| compound | space group | case | functional | remark | volume [Å³ per atom] | experiment |
|---|---|---|---|---|---|---|
| monoclinic Cs$_{2}$H$_{2}$Te | C2/c, no. 15 | -1% equibiaxial strain in (010) | MS-PBEl | - | 38 | - |
| trigonal SrPd$_{2}$O$_{6}$ | P$\bar{3}$1m, no. 162 | - | r2SCAN | - | 14 | - |
| trigonal Pt$_{2}$Ni$_{3}$Pb$_{4}$ | P3m1, no. 156 | - | MACE-MPA-0 (machine-learned potential) | - | 20 | - |
| monoclinic Y$_{2}$Ni$_{2}$CGe$_{2}$ | C2/m, no. 12 | external pressure of 4 GPa | r2SCAN | - | 16 | - |
| orthorhombic InTaO$_{4}$ | Pnc2, no. 30 | - | MACE-MPA-0 (machine-learned potential) | - | 12 | InTaO4 (P2/c): volume = 11.98 Å³/atom (diffraction) |
| TiSiC2 | Pmc21 | - | PBEsol | - | 11 | - |
| orthorhombic SrSnSe$_{2}$ | Pmc2$_{1}$, no. 26 | - | WC | - | 29 | - |
| orthorhombic SrCaMg$_{2}$Ag$_{4}$ | Pmm2, no. 25 | +1.2% equibiaxial strain in (010) | PET-MAD-S 1.6 (machine-learned potential) | - | 25 | - |
| orthorhombic Y$_{3}$Ni$_{4}$Pb$_{4}$ | Immm, no. 71 | - | PBEsol | - | 20 | - |
| trigonal Cr$_{2}$Mn$_{4}$Al$_{3}$ | P$\bar{3}$m1, no. 164 | - | PET-OMat-S (machine-learned potential) | - | 12 | - |
| trigonal Mo$_{2}$CrRuN$_{4}$ | P$\bar{3}$m1, no. 164 | P$\bar{3}$m1 atomic arrangement with 18% mixed pairs | r2SCAN | - | 10 | - |
| orthorhombic WMo$_{3}$VC$_{5}$ | Amm2, no. 38 | uniaxially strained by +1% along [001] | CHGNet 0.3.0 (machine-learned potential) | - | 10 | - |
| orthorhombic NbVN$_{2}$ | Pmm2, no. 25 | - | PBEsol | - | 10 | - |
| stannite Cu$_{2}$CdSnS$_{4}$ | I$\bar{4}$2m, no. 121 | uniaxially strained by -0.5% along [110] | AM05 | - | 21 | - |
| trigonal Au$_{2}$In$_{2}$Bi | P3m1, no. 156 | - | PET-OMAD-S (machine-learned potential) | - | 25 | - |
| rhombohedral Ti$_{3}$NbC$_{2}$N$_{2}$ | R$\bar{3}$m, no. 166 | external pressure of 12 GPa | GFN1-xTB (tight binding) | - | 9 | - |
| 1T-NbS2 | P-3m1 | +1.2% uniaxial strain along [1-100] | GFN1-xTB (tight binding) | - | 15 | - |
| orthorhombic RhCu$_{6}$ | Fmmm, no. 69 | - | r2SCAN | - | 12 | - |
| tetragonal Hf$_{4}$MoWPb$_{2}$ | P4/mmm, no. 123 | - | MACE-MPA-0 (machine-learned potential) | doubtful: it relaxed to a cell whose proportions differ from the given one's by over 8% | 21 | - |
| rhombohedral Ba$_{2}$PdS | R$\bar{3}$m, no. 166 | - | r2SCAN | - | 34 | - |
| tetragonal Mg$_{4}$CuO$_{5}$ | I4/m, no. 87 | - | PBEsol | doubtful | 9 | - |
| ilmenite ZnSnO$_{3}$ | - | - | rigid-ion Morse (force field) | - | 11 | - |
| rhombohedral CoNiS$_{3}$ | R$\bar{3}$, no. 148 | - | r2SCAN | - | 14 | - |
| VGe2 | P6222 | +3.6% biaxial strain in the (11-20) plane | PBEsol | - | 15 | - |
| TaCr3Al2C2 | P3m1 | - | r2SCAN+rVV10 | - | 12 | - |
| monoclinic NaLiV$_{2}$Se$_{3}$S | C2/m, no. 12 | - | HSE06 | - | 17 | - |
| Fe2NiSn | P4/mmm | - | MACE-MPA-0 (machine-learned potential) | - | 14 | - |
| Au2GaSn2 | Cmc21 | +2.4% uniaxial strain along [010] | HSE06 | - | 24 | - |
| tetragonal As$_{2}$O$_{2}$Te | I4/mmm, no. 139 | - | PBEsol | - | 15 | - |
| CdPo | F-43m | - | r2SCAN+SOC | - | 39 | volume = 37.01 Å³/atom (diffraction) |
| cubic Ta$_{7}$Co | Pm$\bar{3}$, no. 200 | - | mBEEF | - | 17 | - |
| triclinic C$_{30}$H$_{20}$ | P$\bar{1}$, no. 2 | - | r2SCAN+D3(BJ) | doubtful: the cell isn't fully relaxed | 10 | - |